{"compound": "α-VIr", "space_group": "Cmmm", "lab value": "volume = 13.67 Å³/atom (diffraction)", "method": "DFT-PBEsol", "average volume per atom [Å³ per atom]": 13}
{"compound": "RhFe₃", "space_group": "P4/mmm", "system": "(112) surface plane", "method": "DFT (r2SCAN)", "workfunction [eV]": 4.2}
{"compound": "NpCdO₄", "space_group": "C2/m", "method": "DFT (r2SCAN)", "density ρ [g/cc]": 9.08, "decomposition energy ΔEd (compound minus competing phases) [meV atom⁻¹]": 82, "cohesive energy of the solid [eV atom⁻¹]": 5.19}
{"compound": "RuVO4", "space_group": "Cmmm", "method": "DFT (r2SCAN)", "density ρ [g/cc]": 5.90, "decomposition energy ΔEd (compound minus competing phases) [meV atom⁻¹]": 35, "cohesive energy of the solid [eV atom⁻¹]": 5.60, "N(EF) [per eV per atom]": 0.45}
{"compound": "Nb₃TiC₄", "space_group": "Cmmm", "method": "DFT-PBEsol", "modulus of rigidity [GPa]": 215, "Young's modulus E [GPa]": 524}
{"compound": "T2-Al₂MgC₂", "method": "DFT (r2SCAN)", "density ρ [g/cc]": 2.98, "decomposition energy ΔEd (compound minus competing phases) [meV atom⁻¹]": -32}
{"compound": "five-layer Aurivillius Ti₅Bi₄Sr₂O₁₈", "space_group": "Aea2", "system": "gap: own, wavelength: 532, pitch: 239, height: 266", "method": "Meep, on r²SCAN with the gap of HSE06", "metalens zone efficiency at 532 nm [%]": 51.3}
{"compound": "Ni4Zn3Ge", "space_group": "I4/mmm", "method": "DFT (r2SCAN)", "enthalpy of formation [eV atom⁻¹]": -0.2}